Within r2SCAN+D4, Cs3RbAuI2Cl (#6) is found to have a formation energy of -1.58 eV/atom.
Within PBEsol+DMFT, intermetallic W4MoAl (#123) is found to have a largest long-lived d-shell local moment in the paramagnetic state of 0.117 μB, a largest instantaneous d-shell moment m_inst of 1.739 μB and a quasiparticle mass renormalisation of 1.018.
Within LDA, Pb3CdS2Se2 (#166) is found to have a calculated E_g^dir of 0.523 eV.
Ba6MgZnSe8 (barium magnesium zinc selenide) (#155) was studied in HSE06, where its calculated E_g^dir equals 2.735 eV.
Ag2Cu3Al2 (C2/m) (-2% uniaxial strain along [001]) was studied in PET-MAD-S 1.6 (machine-learned potential), where its lowest q = 0 optical phonon frequency ν_opt (minus sign if imaginary) equals 89.78 cm^-1.
Measurements on unstrained Bi2S3 (Pnma) find a density of 6.82 g/cm³. Within HSE06, Bi2S3 (R-3c) (-0.8% uniaxial strain along [0001]) is found to have a length of lattice vector a of 7.251 Å, a c lattice constant of 18.38 Å, a ρ of 6.120 g/cm^3, an average distance from each atom to its closest neighbor of 2.740 Å, a minimum distance from Bi to its nearest neighbors of 2.740 Å and a maximum distance from Bi to its first-shell neighbors of 2.901 Å.
intermetallic HfVGa (#129) was studied in PET-OMat-S (machine-learned potential), where its average volume per atom equals 17.0 Å³ per atom.
Within r²SCAN, intermetallic Au2In5Sn3 (#1) is found to have a formation energy of -0.10 eV/atom.
Experimentally, MoAl3 (Cm) has a volume of 15.11 Å³/atom (diffraction). intermetallic MoAl3 (#69) was studied in PET-OMat-S (machine-learned potential), where its average volume per atom equals 15.2 Å³ per atom.
K3H2F (#164) was studied in PET-MAD-S 1.6 (machine-learned potential), where its average volume per atom equals 20.9 Å³ per atom.
Within SevenNet-l3i5 (machine-learned potential), intermetallic Ti3Ir2In3 (#189) is found to have an average volume per atom of 18.0 Å³ per atom.
Within r²SCAN, La2GeSi (#38) is found to have a density of states N(E) averaged over approximately E_F ± 0.2 eV of 0.820 states/eV per atom, a Fermi velocity averaged over the Fermi surface of 3.120 10⁵ m/s, a Drude ħω_p (rms average over x, y and z) of 3.142 eV and a product of resistivity and electron mean free path, averaged over directions of 18.51 10⁻¹⁶ Ω m².